Crystal & Symmetry & System & Method & Remark & Result & observed \\
\hline
LiMnSnO$_{4}$ & Pmc2$_{1}$, orthorhombic & spins ferromagnetic & HSE03 & - & maximum local spin moment 3.774 Bohr magnetons & - \\
LaGdB$_{12}$ & Fm$\bar{3}$m, cubic & +2% uniaxial strain along [110] & MACE-MPA-0 (machine-learned potential) & - & energy difference ΔE with respect to the unstrained lattice 2.413 meV per atom; stress along the uniaxial loading direction (positive for tension) 3.874 GPa & - \\
GaSe & Fm-3m & - & PBE+D3(BJ) & - & ΔE$_{f}$ -0.43 eV per atom & GaSe (phase not stated): formation enthalpy -161.2 kJ/mol, or -0.8354 eV/atom \\
Ba$_{2}$ZrSnO$_{6}$ & P4/mmm, tetragonal & +1% biaxial strain in the (001) plane & DFT-PBEsol & - & computed minimum vertical band gap 2.474 eV & unstrained BaZr0.5Sn0.5O3 (alloy, Pm-3m): band gap 4.2 eV (UV-vis diffuse reflectance at room temperature) \\
CdSc$_{2}$S$_{4}$ & I$\bar{4}$, tetragonal & - & DFT (LDA) & - & ΔE$_{f}$ -1.48 eV per atom & - \\
HfZrN$_{2}$ & P3m1, trigonal & - & AM05 & - & density of states within about 0.4 eV of the Fermi energy 0.318 states/eV per atom & - \\
WSe2 & - & sheet, on the lattice of TiSe2 & r²SCAN+rVV10 & - & density of states within about 0.2 eV of the Fermi energy 0.365 states/eV per atom & - \\
Ni$_{2}$ZnGa & Pmm2, orthorhombic & +1.5% uniaxial strain along [001] & DFT-PBE & - & lattice parameter a 2.880 angstrom; unit-cell edge length b 5.792 angstrom; c 8.831 angstrom; D$_{calc}$ 8.536 g cm⁻³; mean nearest-neighbor separation 2.498 angstrom; min. Ga–1NN distance 2.480 angstrom & - \\
SnSiGe$_{2}$ & R3m, rhombohedral & - & DFT-PBEsol & - & lattice parameter a 4.117 angstrom; c 40.50 angstrom; D$_{calc}$ 4.895 g cm⁻³; mean nearest-neighbor separation 2.476 angstrom; min. Ge–1NN distance 2.389 angstrom; maximum first-shell Ge–neighbour separation r$_{max}$ 2.648 angstrom & - \\
tausonite (SrTiO$_{3}$) & - & - & PET-OMAD-S (machine-learned potential) & - & incompressibility 174 GPa & bulk modulus 183 GPa (cubic, polycrystal, 293 K, isotropic average from single-crystal data) \\
GaAlO$_{3}$ & R32, rhombohedral & - & DFT (LDA) & - & computed minimum vertical band gap 4.042 eV & GaAlO3 (alloy, R-3c): band gap 6.45 eV (film, XPS energy-loss onset) \\
cubic CsSnBr$_{3}$ & - & +2.4% biaxial strain in the (001) plane, other dimensions held & DFT-PBEsol & - & hole conductivity effective mass (directional harmonic mean) 0.053 mₑ; mean biaxial stress (tension positive) 1.230 GPa & - \\
ScGeGaTe$_{4}$ & I$\bar{4}$m2, tetragonal & - & PET-MAD-S 1.6 (machine-learned potential) & without LO-TO splitting & highest optical phonon frequency at Γ 189 cm^-1 & - \\
CuAlGeSe$_{4}$ & I$\bar{4}$, tetragonal & +2% biaxial strain in the (100) plane & GLLB-SC & - & computed minimum vertical band gap 1.789 eV & - \\
GaB$_{2}$Al$_{3}$N$_{6}$ & P31m, trigonal & - & PBEsol+D3(BJ) & doubtful: it includes the strain energy of another functional's geometry & ΔE$_{f}$ -1.12 eV per atom & - \\
LaCo$_{3}$Si$_{2}$ & P6/mmm, hexagonal & - & DFT-PBEsol & - & ΔE$_{f}$ -0.67 eV per atom & - \\